DFT results

* TiMo$_2$ (space group Fmmm): r2SCAN meta-GGA shear sound speed (polycrystalline) 3.117 km s⁻¹, Debye temperature derived from elastic moduli 414.3 K
* Sr$_2$Li$_2$SSeF$_2$ (space group P4mm): AM05 (remark: doubtful) reciprocal of the direction-averaged inverse hole effective mass 0.829 mₑ
* Nb$_2$BAs (space group P6$_3$/mmc): r2SCAN meta-GGA cell volume per atom 15 Å³/atom
* LiRuF$_6$ (space group P312), +3% biaxial strain in the (11-20) plane, other dimensions held: HSE06 hybrid DFT nearest-neighbor distance averaged over all atoms 1.892 Å, shortest bond length from Ru to its first coordination sphere 1.856 Å, longest center-to-vertex distance in the Ru coordination polyhedron 1.861 Å
* Sn3SiGe4 (space group Pmm2), at 1.5 GPa: GFN1-xTB (tight binding) (remark: without LO-TO splitting) ω$_{max}$(Γ) 363 1/cm
* 3R-molybdenum(IV) sulfide (space group R3m): r2SCAN+D3(BJ) unit cell dimension a 3.171 Å, c-axis length 18.44 Å, density ρ 4.965 g/cm3, nearest-neighbor distance averaged over all atoms 2.400 Å, average bond length from Mo to its 6 closest atoms 2.401 Å; vs expt.: a = 3.16, c = 18.45 Å (rhombohedral), density = 5.0098 g/cm³ (3R, single crystal)
* KCsAl$_2$Si$_2$ (space group P4mm): MACE-MPA-0 (machine-learned potential) cell volume per atom 28 Å³/atom
* stannous bromide (space group C2/m): DFT-LDA lowest zone-center optical phonon frequency (negative if imaginary) 29.04 1/cm
* MnFe2Ni (space group P4/mmm), at 2.5 GPa: PBEsol+DMFT largest screened d-shell local moment in the paramagnetic phase 3.151 Bohr magnetons, maximum equal-time d-shell moment 3.423 Bohr magnetons
* Sn2PtS4Se2 (space group C2/m): r2SCAN+D3(BJ) unit cell dimension a 13.06 Å, b-axis length 3.684 Å, c-axis length 8.853 Å, density ρ 5.815 g/cm3, nearest-neighbor distance averaged over all atoms 2.483 Å, angle between the a and c axes of the conventional cell 105.4 °
* ZnAl$_4$Si (space group I4$_1$/amd): SevenNet-0 (machine-learned potential) bulk modulus 76 GPa
* Sb$_4$Se$_3$ (space group R-3m): optPBE-vdW isotropic shear modulus μ (Hill approximation) 19.16 GPa, Hill-averaged Young's modulus 47.99 GPa, C11 79.19 GPa, C12 23.50 GPa, C13 22.15 GPa, C33 30.48 GPa
* WPt$_2$Cu (space group Pmmm): HSE06 hybrid DFT cell volume per atom 14 Å³/atom
* Mn3Si (space group Fm-3m), -3.6% uniaxial strain along [001], other dimensions held: PET-OMat-S (machine-learned potential) lowest zone-center optical phonon frequency (negative if imaginary) 237.8 1/cm
* CrCo$_2$Al (space group Fm-3m), +2% biaxial strain in the (001) plane, other dimensions held: DFT (PBEsol) lowest zone-center optical phonon frequency (negative if imaginary) 217.5 1/cm
* Sr2TiO3F2 (space group P4/nmm): HISS calculated min. direct gap 5.562 eV
* ilmenite-type calcium tin oxide: DD-RSH-CAM calculated energy gap 6.4 eV; vs expt.: band gap = 4.4 eV (powder, optical absorption)
* WGe2 (space group I4/mmm), +1% uniaxial strain along [110]: BLYP calculated energy gap 0.0 eV
* C54 titanium disilicide: DFT-LDA N(E) within ~0.2 eV of E$_F$ 0.364 states/eV per atom
* TaW$_2$N$_3$ (space group R32): HSE06 hybrid DFT (remark: doubtful: it includes the strain energy of another functional's geometry) formation energy from the elements -0.5 eV/atom
* K$_6$OTe$_2$ (space group Fm-3m): MACE-MPA-0 (machine-learned potential) formation energy from the elements -1.0 eV/atom
* Ta2Ru (space group P-3m1): r2SCAN meta-GGA N(E) within ~0.2 eV of E$_F$ 0.353 states/eV per atom, intraband plasma frequency ω$_p$ (isotropic average) 4.596 eV, ħω_p,ab 4.462 eV, Drude plasma energy ħω_p along the c axis 4.853 eV, product of resistivity and electron mean free path, averaged over directions 15.07 10⁻¹⁶ Ω m², in-plane ρλ product 16.28 10⁻¹⁶ Ω m²
* YRhC$_2$ (space group Amm2), +2% uniaxial strain along [010]: r2SCAN meta-GGA N(E) within ~0.2 eV of E$_F$ 0.188 states/eV per atom, Fermi-surface average of v$_F$ 3.754 10⁵ m/s, strain energy per atom 3.431 meV/atom, σ (uniaxial, tension positive) 4.115 GPa
* MoRu (space group P-6m2): r2SCAN+SOC N(E) within ~0.2 eV of E$_F$ 0.844 states/eV per atom, Fermi-surface average of v$_F$ 5.238 10⁵ m/s
* SrCa$_3$O$_8$ (space group P2): DFT (PBEsol) formation energy from the elements -2.0 eV/atom
* Al4Sb3As (space group R-3m), at 3 GPa: DFT (PBEsol) (remark: without LO-TO splitting) ω$_{max}$(Γ) 295 1/cm
* CaYC$_4$ (space group Cmmm): optB88-vdW lowest zone-center optical phonon frequency (negative if imaginary) 88.61 1/cm
* HfGe2Si3N8 (space group R-3m): PET-OMat-S+D3(BJ) (machine-learned potential) bulk modulus 235 GPa
* LaPdSb (space group F-43m): DFT (PBEsol) formation energy from the elements -1.1 eV/atom
* CdZn$_3$Se$_3$Te (space group Pmm2), +2.4% uniaxial strain along [010], other dimensions held: HISS+SOC calculated energy gap 1.9 eV
* BeZnGe$_2$Bi$_4$ (space group I-4): DFT (PBEsol) cell volume per atom 29 Å³/atom
* CsKAuBi (space group Ama2): r2SCAN+D3(BJ) max. Γ phonon freq. (computed cell) 150.0 1/cm, Cs$_2$AuBi–K$_2$AuBi mixing energy (Cmcm endmembers as reference) 18.46 meV/atom